## Rh2Sm in Fd-3m, no. 227
r2SCAN results
lattice constant a: 7.554 Å
expt.: a = 7.539 Å (MgCu2 type)

## tungsten in Im-3m, no. 229
vdW-DF-cx results
volume per atom: 16 Å³ per atom
expt.: volume 15.85 Å³/atom (298 K, diffraction)

## hexagonal tantalum disilicide
r2SCAN results
net magnetic moment μ: 0.0 μB/atom

## double perovskite cesium sodium iron chloride in Fm-3m, no. 225
LDA results
remark: without LO-TO splitting
maximum zone-center phonon frequency (no LO-TO splitting): 300 cm^-1
expt.: highest zone-centre phonon 299.7 cm⁻¹ (single crystal, 110 K, polarised Raman scattering)

## cadmium silicon phosphide in I-42d, no. 122
PET-OMat, harmonic, on a structure that the potential relaxed and DFT didn't results
remark: without LO-TO splitting
maximum zone-center phonon frequency (no LO-TO splitting): 460 cm^-1

## rock-salt lithium hydride
PET-OMATPES (a learned potential that was trained on r²SCAN), at its own relaxed structure and not DFT's results
volume per atom: 8 Å³ per atom
expt.: volume 8.16 Å³/atom (diffraction)

## spinel Ti2LiO4 in Fd-3m, no. 227
HSEsol results
lattice constant a: 8.351 Å
expt.: a = 8.403 Å (normal spinel, powder x-ray diffraction)

## dolomite CaMg(CO3)2 in R-3
B3LYP results
remark: of the electrons alone, at long wavelengths
n: 1.60
Δn: 0.164
expt.: refractive index 1.626 (dolomite, single crystal, at 589 nm, mean of the principal indices), size of the birefringence 0.179 (dolomite, at 589 nm)

## FeTi in Pm-3m, no. 221
BLYP results
incompressibility: 179 GPa

## B1 lithium chloride
r2SCAN results
lattice constant a: 5.113 Å
expt.: a = 5.14 Å (cubic, 298 K, asymmetric X-ray film method)

## orthorhombic beryllium silicon nitride
r²SCAN+rVV10 results
volume per atom: 8 Å³ per atom
expt.: volume 8.36 Å³/atom (diffraction)

## perovskite neodymium scandate
revPBE results
electronic dielectric constant: 4.87

## lacunar spinel V4GaSe8 in F-43m, no. 216
RPBE results
formation enthalpy: -0.7 eV per atom

## EuKPSe4 in P21/m, no. 11, on the r2SCAN+rVV10 structure
r²SCANh results
computed energy band gap: 0.9 eV
expt.: band gap 1.88 eV

## wolframite indium tantalate in P2/c, no. 13, on the r2SCAN structure
r²SCAN with independent particles and HSE06's gap, where absorption reaches 1 per μm results
remark: by direct transitions alone, 0.21 eV above the indirect gap
computed E_g,opt: 5.53 eV

## Y3Fe5O12 in Ia-3d
HSEsol results
elastic stiffness c33: 287 GPa
elastic stiffness c44: 80.2 GPa
elastic stiffness c66: 80.2 GPa
expt.: C44 76.6 GPa (garnet, 298 K)

## NaCl-type barium selenide
HSE06 results
computed minimum direct energy gap: 3.07 eV
expt.: smallest direct gap 3.66 eV (NaCl type, single crystal, 2 K, direct gap at X point)

## aluminum nitride in F-43m, no. 216
HSE06+D3 results
formation enthalpy: -1.6 eV per atom
expt.: AlN (wurtzite, P63mc): formation enthalpy -318.4 kJ/mol (300 K)

## Pb2MnO4 in P-421c
r²SCAN+D4 results
remark: in its own antiferromagnetic order
net magnetic moment μ: 0.0 μB/atom

## hexagonal CrH in P63/mmc
vdW-DF2 results
lattice constant a: 2.722 Å
c-axis lattice parameter: 4.435 Å
expt.: a = 2.719, c = 4.433 Å (powder, 8 K, neutron diffraction)

## thorium oxysulfide in P4/nmm, no. 129
B3LYP results
computed minimum direct energy gap: 2.66 eV
expt.: band gap 2.22 eV (single crystal, single-crystal optical absorption)

## body-centered cubic vanadium
r²SCAN+D3 results
net magnetic moment μ: 0.0 μB/atom

## cerium monosilicide in Pnma, no. 62
r²SCAN+D3 results
net magnetic moment μ: 0.7 μB/atom
expt.: saturation moment per atom 0.875 μB (orthorhombic FeB-type, single crystal)

## NbInSr2O6 in P21/c, no. 14
r²SCAN+rVV10 results
atomization energy per atom: 6.00 eV per atom

## D024 TiPd3 in P63/mmc
PET-OMATPES (a learned potential that was trained on r²SCAN), at its own relaxed structure and not DFT's results
volume per atom: 15 Å³ per atom
expt.: TiPd3 (Pm-3m): volume 13.94 Å³/atom (diffraction)

## gadolinium aluminate perovskite
PBEsol results
remark: on the crystal relaxed again in that
electronic dielectric constant: 4.57

## nickel carbonate in R-3c, no. 167
r²SCAN0 results
μ_spin(Ni): 1.77 μ_B
expt.: ordered moment 1.9 μB (for Ni, at 4.5 K, by neutron diffraction, on a powder)

## rock-salt lead telluride in Fm-3m, no. 225
PBE0 results
formation enthalpy: -0.5 eV per atom
expt.: formation enthalpy -70.6 kJ/mol (at 298 K)

## monoclinic Sn5Cu6
LAK results
lattice constant a: 11.241 Å
b-axis lattice constant: 7.443 Å
c-axis lattice parameter: 10.053 Å
unit-cell angle β: 98.57 °
expt.: a = 11.022, b = 7.282, c = 9.827 Å (on the paper's own axes)

## titanium tetrabromide in Pa-3, no. 205
LDA results
lattice constant a: 10.712 Å
expt.: a = 11.3 Å (cubic, X-ray diffraction)

## BSb in F-43m
MS2 results
lattice constant a: 5.241 Å

## Zn2Ca in Imma, no. 74
PBE0 results
effective isotropic shear modulus μ: 25.5 GPa
E_iso: 64.2 GPa
Poisson's ratio (polycrystalline average): 0.258
elastic stiffness c11: 111 GPa
elastic stiffness c12: 11.1 GPa
elastic stiffness c13: 27.0 GPa